Simulation summary

## TaNb in P4/nmm
r²SCAN results
DOS within ~0.4 eV of EF: 1.318 states/eV per atom
ΔE relative to the Fd-3m configuration: -8.453 meV per atom

## Ag2CuIn2 in C2/m, +3% biaxial strain in the (010) plane
r²SCAN results
longest center-to-vertex distance in the Cu coordination polyhedron: 2.749 Å
lattice strain perpendicular to the (010) planes: -2.749 %

## TaCo5Al4 in P4/mmm, at 3 GPa
r²SCAN results
V/N: 11.6 Å³ per atom

## Nb2AlN in P63/mmc, +2.4% biaxial strain in the (10-10) plane
GGA-PBEsol results
DOS within ~0.2 eV of EF: 0.310 states/eV per atom
strain energy: 17.20 meV per atom
average in-plane normal stress (+ tensile, − compressive): 8.162 GPa

## KAgPbSe2 in P2/c
Hartree-Fock results
theoretical lowest direct band-gap energy E_dir: 7.876 eV

## AlGaN2 in P3m1, +2.4% uniaxial strain along [11-20], other dimensions held
SCAN0 results
theoretical bandgap energy: 4.54 eV

## Ag4SiGeS6 in Cm, at 8 GPa
GGA-PBEsol results
cell parameter a: 6.989 Å
unit-cell parameter b: 10.68 Å
c lattice constant: 5.893 Å
density: 5.476 g/cm³
average nearest-neighbor distance ⟨dNN⟩: 2.213 Å

## Ti5In2 in C2/m, -3% uniaxial strain along [001]
r²SCAN results
cell parameter a: 9.829 Å
unit-cell parameter b: 3.988 Å
c lattice constant: 6.480 Å
density: 6.160 g/cm³
average nearest-neighbor distance ⟨dNN⟩: 2.832 Å
minimum first-shell coordination distance d_min of Ti: 2.811 Å

## MgCdB4 in Cm
GGA-PBEsol results
DOS within ~0.4 eV of EF: 0.215 states/eV per atom
ΔE relative to the Pmmm configuration: -0.069 meV per atom

## MgPbS2 in Pmc21
SCAN results
electron effective mass: 0.65 m₀

## Cu2SiSe3 in Cc
r²SCAN results
cell parameter a: 6.677 Å
unit-cell parameter b: 11.73 Å
c lattice constant: 6.679 Å
density: 5.247 g/cm³
average nearest-neighbor distance ⟨dNN⟩: 2.321 Å
β (conventional cell): 108.4 deg
observed: a = 6.669, b = 11.797, c = 6.633 Å (single crystal, single-crystal X-ray diffraction, on the paper's own axes), density 5.15 g/cm³ (β, monoclinic)

## Cu4Al2InBS8 in C2, -1% biaxial strain in the (001) plane
r²SCAN results
electron effective mass: 0.30 m₀

## dolomite-type CdMgC2O6 in R-3
HISS results
theoretical bandgap energy: 6.77 eV

## Mg4Pt2GaSn in P-6m2
GGA-PBEsol results
V/N: 18.5 Å³ per atom

## Zr4Ti4CuAg3 in I4mm
SevenNet-l3i5 (machine-learned potential) results
formation energy from the elements: -0.08 eV per atom

## CdZnSe2 in P4/mmm
GGA-PBEsol results
theoretical bandgap energy: 0.00 eV
observed: CdZnSe2 (alloy, F-43m): band gap 2.1 eV (experimental value quoted from Adachi's 2009 compilation)

## Al5GaAs5Se in P1
PET-OMat-S (machine-learned potential) results
shear modulus (VRH average): 44.32 GPa
Hill-averaged Young's modulus: 111.7 GPa
Poisson's ratio νH in the Hill approximation: 0.260
isotropic aggregate VP: 5.345 km/s
aggregate shear-wave velocity VS: 3.043 km/s
Debye temperature (elastic): 377.2 K

## Li2MgBr4 in Cmmm, -0.8% uniaxial strain along [010]
LDA results
strain energy: 0.196 meV per atom
σ (uniaxial, tension positive): -0.335 GPa

## Co3Ni in R-3m
MACE-MPA-0 (machine-learned potential) results
elastic stiffness constant C44: 90.74 GPa
Poisson's ratio νH in the Hill approximation: 0.283
isotropic aggregate VP: 6.192 km/s
aggregate shear-wave velocity VS: 3.408 km/s
Debye temperature (elastic): 509.6 K

## Fe5CoNi2 in I4/mmm, -2% biaxial strain in the (001) plane
GGA-PBEsol results
V/N: 10.7 Å³ per atom

## RbRhS2 in R3m, on the lattice of CsRhS2
HSEsol+SOC results
theoretical lowest direct band-gap energy E_dir: 2.341 eV

## Al6Te2Se3S in P3m1, +1% biaxial strain in the (0001) plane
HSE06+D3 results
theoretical bandgap energy: 1.79 eV

## La2Ir4GaGe3 in P-4m2, on the lattice of La2Ir4GaSi3
r²SCAN results
DOS within ~0.2 eV of EF: 0.563 states/eV per atom

## BaSrCaLaTe4 in P2/m
LDA results
theoretical bandgap energy: 0.00 eV

## Zr2Cu3AgGe4 in C222
revTPSS results
DOS within ~0.2 eV of EF: 0.341 states/eV per atom

## cubic CaSiO3 perovskite in Pm-3m, -2.25% biaxial strain in the (001) plane
r²SCANh results
V/N: 8.9 Å³ per atom
observed: unstrained CaSiO3 (P-1): volume 13.36 Å³/atom (diffraction)

## MgGeAl2In2O8 in Cm
GGA-PBEsol results
electron effective mass: 1.52 m₀

## C10H10Cl4N2Pt in C2/m, at 6 GPa
r²SCAN+rVV10 results
V/N: 9.6 Å³ per atom
observed: C10H10Cl4N2Pt (C2/m) at ambient pressure: volume 11.74 Å³/atom (173 K, diffraction)

## CaNiO3 in Pm-3m
r²SCAN results
remark: doubtful
total magnetic moment per atom: 0.00 μB per atom

## Li4RhO4 in I4/m
PBEsol+SOC results
maximum local spin moment: 1.665 Bohr magnetons
max. abs. orbital moment on a single atom: 0.018 Bohr magnetons

## LaYSbBi in R3m, +2% uniaxial strain along [11-20], other dimensions held
WC results
DOS within ~0.2 eV of EF: 0.159 states/eV per atom
mean Fermi velocity ⟨vF⟩: 5.753 10⁵ m/s

## cubic Laves phase HoAl2
PBEsol+SOC results
remark: not the ground state; doubtful: the cells may differ in a second way, such as a distortion that only some of them made, so their differences needn't come from the stated change
total magnetic moment per atom: 1.18 μB per atom
observed: saturation moment per atom 2.973 μB (single crystal, 4 K, SQUID magnetometry)